At the r²SCAN+rVV10 level, ordered W0.25Mo0.75Se0.25Te1.75 (space group #156) (+1.5% isotropic strain within the (0001) plane) shows a strain normal to the (0001) plane of -0.760 %. At the HSEsol level, SeS2 (space group #5) (P1 configuration, 33% heteroatomic pairs) (remark: doubtful: it includes the strain energy of another functional's geometry) shows an energy relative to the C2 order with 67% unlike pairs of -12.05 meV/atom. In experiments on GeS (Pnma), the volume is 20.48 Å³/atom (diffraction). At the r²SCAN+rVV10 level, orthorhombic GeS (space group Pnma) shows a volume of 21.2 Å³/atom. According to GGA-PBE, ordered Pt2Ge1.5Si1.5 (space group #187) (with the lattice vectors of Pt4Sn3Si3) has a computed band gap of 0.00 eV. At the HSE level, PtAs2 (space group Pa-3) shows a computed smallest direct gap of 1.336 eV. As measured, unstrained SiC (P3m1) has a volume of 10.34 Å³/atom (diffraction). At the GGA-PBEsol level, 33R-SiC (-0.8% [0001] uniaxial strain) shows a volume of 10.3 Å³/atom. At the PET-OMat-S (machine-learned potential) level, a two-dimensional crystal of CdBr2 (remark: without LO-TO splitting) shows a top optical phonon of 167 cm-1. At the PBEsol+U level, AgInO (space group #67) shows a density of states within about 0.4 eV of the Fermi level of 0.128 states/eV per atom. At the MACE-MPA-0 (machine-learned potential) level, CuPt-ordered Al0.5Ga0.5As shows a volume of 23.5 Å³/atom. At the GGA-PBEsol level, Ag3Co3Fe2 (space group #99) shows a volume of 13.1 Å³/atom. According to HSE06@PBE, cristobalite-type BPO4 (uniaxially strained by +1% along [100], zero transverse strain) has a computed smallest direct gap of 9.704 eV. At the HSE06@PBE level, ordered PbZr0.5Hf0.5O3 (space group #8) shows a computed smallest direct gap of 4.100 eV.